Calculated properties

With PBE0, we obtain for rock-salt EuSe a formation energy from the elements of -2.26 eV per atom. Experimentally, it has a formation enthalpy of -450.4 kJ/mol, or -2.334 eV/atom (298 K). With BLYP, we obtain for bixbyite-type Tm2S3 a formation energy from the elements of -2.19 eV per atom. With r2SCANh, we obtain for Tl2SeO4 in Pnma, #62 a formation energy from the elements of -0.90 eV per atom. When it is measured, the formation enthalpy is -151 kcal/mol (298 K). With vdW-DF3-opt2, we obtain for ThOSe in P4/nmm, #129 a formation energy from the elements of -3.08 eV per atom. With BLYP, we obtain for EuCd2P2 in P-3m1, #164 a formation energy from the elements of -0.63 eV per atom. Calculations on KCu3S2 in C2/m with r²SCAN yield a formation energy from the elements of -0.58 eV per atom. With rev-vdW-DF2, we obtain for KEuPSe4 in P21/m, #11 a formation energy from the elements of -0.98 eV per atom. Calculations on rock-salt KI with r2SCAN+rVV10 yield a formation energy from the elements of -1.69 eV per atom. Measurements on it find a formation enthalpy of -327.9 kJ/mol (compiled standard enthalpy). Calculations on akimotoite (MgSiO3) in R-3, #148 with vdW-DF2 yield a formation energy from the elements of -2.87 eV per atom. In the lab, it shows a formation enthalpy of -1486.6 kJ/mol (ilmenite, 298.15 K). With vdW-DF-cx, we obtain for CaMn2O4 in Pbcm a formation energy from the elements of -2.24 eV per atom. With HSE06+D3, we obtain for Yb2Ni12P7 in P-6, #174 a formation energy from the elements of -0.86 eV per atom. Calculations on CsLaP4O12 in P21, #4 with PBE0 yield a formation energy from the elements of -2.60 eV per atom.